Simulation summary

## B6As5Sb [Pm]
DFT (PBEsol) results
volume per atom: 14.3 Å³ per atom

## NiPtBa2O6 [Fm-3m]
DFT (PBEsol) results
volume per atom: 12.7 Å³ per atom

## BaGaGeF [P4/nmm]
optB88-vdW results
volume per atom: 22.4 Å³ per atom

## Mg4SeSTe2 [P1]
DFT (PBEsol) results
volume per atom: 28.5 Å³ per atom

## WSe2 [P-6m2], under biaxial strain of +3% in the (0001) plane
PET-OMat-S+D3(BJ) (machine-learned potential) results
volume per atom: 21.5 Å³ per atom
experiment: unstrained WSe2 (P63/mmc): volume = 20.15 Å³/atom (diffraction)

## CsCl-type CoSi [Pm-3m], under biaxial strain of -1.5% in the (001) plane
DFT (r2SCAN) results
volume per atom: 10.4 Å³ per atom

## Ag6RbCsTe4 [C2/m], under uniaxial strain of -0.8% in the [001] direction
DFT (r2SCAN) results
volume per atom: 37.9 Å³ per atom

## Sn2NiMgO6 [R3], moments aligned ferromagnetically
DFT (r2SCAN) results
volume per atom: 11.2 Å³ per atom

## AlInIr4Mn2 [P4/mmm]
rVV10 results
volume per atom: 15.1 Å³ per atom

## NiCoGeSi [Pm], under biaxial strain of -0.5% in the (001) plane
MACE-MPA-0 (machine-learned potential) results
volume per atom: 12.5 Å³ per atom

## NdPd2Sn2 [I4/mmm]
hybrid DFT (HSE06) results
remark: doubtful: the cell isn't fully relaxed
volume per atom: 22.7 Å³ per atom

## PtRhV4 [F-43m]
PET-OMat-S (machine-learned potential) results
volume per atom: 13.6 Å³ per atom

## SnCu6O8 [Fm-3m]
MACE-MPA-0 (machine-learned potential) results
volume per atom: 13.4 Å³ per atom

## CaSrNaKCl6 [R3]
hybrid DFT (HSE06) results
volume per atom: 30.2 Å³ per atom

## In2Lu6O [Fm-3m]
DFT (PBEsol) results
volume per atom: 22.4 Å³ per atom

## FeAl [Pm-3m], +1% uniaxial strain along [110]
DFT (r2SCAN) results
volume per atom: 11.6 Å³ per atom
experiment: unstrained FeAl (Pm-3m): volume = 12.32 Å³/atom (diffraction)

## Mg2PbZnTe4 [Pm]
DFT (r2SCAN) results
volume per atom: 34.1 Å³ per atom

## PdIr3La2Si4 [P-4m2]
DFT (PBEsol) results
volume per atom: 17.5 Å³ per atom

## ordered Sn1.5Si1.5Pb [P3m1], external pressure of 3 GPa
MS2 results
volume per atom: 28.9 Å³ per atom

## TaCs2Cl4I2 [I4/mmm]
PET-MAD-S 1.6 (machine-learned potential) results
volume per atom: 35.5 Å³ per atom

## PdIrSi2 [Pmc21]
MACE-MPA-0 (machine-learned potential) results
volume per atom: 14.7 Å³ per atom

## Cu5Co [P2/m]
SevenNet-l3i5 (machine-learned potential) results
volume per atom: 11.6 Å³ per atom

## C8H5ClN4 [P-1], external pressure of 3 GPa
r2SCAN+D3(BJ) results
volume per atom: 9.3 Å³ per atom
experiment: C8H5ClN4 (P-1) at ambient pressure: volume = 11.48 Å³/atom (187 K, diffraction)

## Ag3NbS3Te [R3m]
DFT (r2SCAN) results
volume per atom: 28.5 Å³ per atom

## In2Ga2PSb3 [P3m1]
DFT-LDA results
volume per atom: 28.9 Å³ per atom

## CdCuGe2As4 [I-4], under biaxial strain of -1.2% in the (001) plane
DFT (r2SCAN) results
volume per atom: 23.0 Å³ per atom

## AlAg3 [Pm-3m]
DFT (r2SCAN) results
volume per atom: 16.7 Å³ per atom

## In2AgCu2Co3 [R3m]
hybrid DFT (HSE06) results
volume per atom: 15.6 Å³ per atom

## IrLa4O7 [C2/m]
DFT (r2SCAN) results
volume per atom: 15.5 Å³ per atom

## Mn3NP [Cmcm]
hybrid DFT (HSE06) results
remark: doubtful
volume per atom: 14.1 Å³ per atom

## Pt2Ru5Si2Ge2 [P3m1], external pressure of 5 GPa
MS0 results
volume per atom: 14.2 Å³ per atom

## Li2HgGeS2Se2 [Fmm2]
DFT (r2SCAN) results
volume per atom: 22.9 Å³ per atom